First-principles data

## Co₃Mn₂NbB₃ [Pmma, No. 51]
r²SCAN results
magnetic moment: 1.0 μB per atom

## Li₂NaB₃C₃ [Pnma, No. 62]
r²SCAN results
magnetic moment: 0.0 μB per atom

## cubic perovskite strontium ferrate(IV) [Pm3̄m, No. 221]
r²SCAN results
magnetic moment: 0.8 μB per atom
measured: saturation moment per atom 0.7 μB (in a saturating field, 4 K, pulsed-field magnetization along [111])

## SnTiF₆ [R3̄, No. 148]
r2SCAN+U results
magnetic moment: 0.0 μB per atom

## Bi₄OTe₃IF₃ [R3̄m, No. 166]
r2SCAN+rVV10 results
magnetic moment: 0.0 μB per atom

## Ni₂Ba₂O₅ [R3̄m, No. 166]
HSE results
magnetic moment: 0.0 μB per atom

## Ti2SnO6 [P42/mnm]
r2SCAN+rVV10 results
magnetic moment: 0.0 μB per atom

## Ni₃W [Cm, No. 8]
r²SCAN results
magnetic moment: 0.0 μB per atom